TaZrVN3 in P3, on the lattice of TaNbVN3 by DFT-r2SCAN → density of electronic states g(E) within roughly 0.4 eV on either side of the Fermi level 0.316 states/eV per atom
TlLiS in P4/nmm by vdW-DF2 → B_0 19 GPa
cubic BaZrO3 in Pm-3m by DFT-HSE06 → computed E_g 4.71 eV [experiment: band gap = 5.0 eV (perovskite, powder, optical spectroscopy)]
VTiI6 in P-31m by r2SCAN+D3(BJ) (remark: not the ground state) → largest local magnetic moment (spin contribution) 2.486 μ_B
Cs2SrMgBr6 in Fm-3m by DFT-PBEsol → B_0 23 GPa
Al2PAs in P3m1, +3% uniaxial strain along [0001] by mBJ → computed E_g 2.23 eV
GaMo2C MAX phase by rev-vdW-DF2 → E_form -0.17 eV atom⁻¹
hexagonal LiO in P6_3/mmc, -1% uniaxial deformation along [11-20] by DD-RSH-CAM → computed smallest direct gap 6.982 eV [experiment: unstrained LiO (P63/mmc): optical gap = 3.0 eV (powder, 295 K, UV/Vis diffuse reflectance)]
Ru4NbHfTi2 in P4/mmm by MACE-MPA-0 (machine-learned potential) → E_form -0.62 eV atom⁻¹
Pt2YCa in Amm2 by DFT (LDA) (remark: doubtful: it includes the strain energy of another functional's geometry) → E_form -1.05 eV atom⁻¹
CuAg2Pd5 in I4/mmm by r2SCAN+SOC → average volume per atom 15.1 Å³/atom
Mg2GeSiP4 in I-4 by PET-OMat-S (machine-learned potential) → E_form -0.38 eV atom⁻¹
CoW in Pmma, biaxially strained by +0.75% in the (001) plane by DFT-r2SCAN (remark: without LO-TO splitting) → highest-frequency Γ mode without LO–TO splitting 267 cm^-1
TlCaO6I in P312 by r2SCAN+D3(BJ)-ATM → wavenumber of the lowest-lying optical phonon at the Brillouin zone centre (negative if imaginary) 46.07 cm^-1, mean electronic dielectric constant ε_∞ 3.688, direction-averaged n(0) 1.921
SnCo3CaGe in P-6m2, using the CaRh3SnGe cell parameters by DFT-HSE06 (remark: doubtful) → net spin moment 1.02 μB/atom
CaLa2SnO6 in R3, on the lattice of PbLa2SnO6 by HISS+SOC → computed smallest direct gap 5.899 eV